- CaMnSi in P4/nmm, no. 129: r2SCAN+rVV10 cell volume per atom 20.5 A^3/atom; vs experimental value: volume = 20.82 Å³/atom (diffraction)
- OsO₂(OH)₂ in P2₁/c, no. 14: DFT-r2SCAN cell volume per atom 9.5 A^3/atom
- WMoC2 in P-6m2: DFT-PBE cell volume per atom 10.5 A^3/atom
- rhombohedral lead zirconium oxide in R3m, no. 160: vdW-DF-cx cell volume per atom 14.6 A^3/atom; vs experimental value: PbZrO3 (Pbam): volume = 14.27 Å³/atom (100 K, diffraction)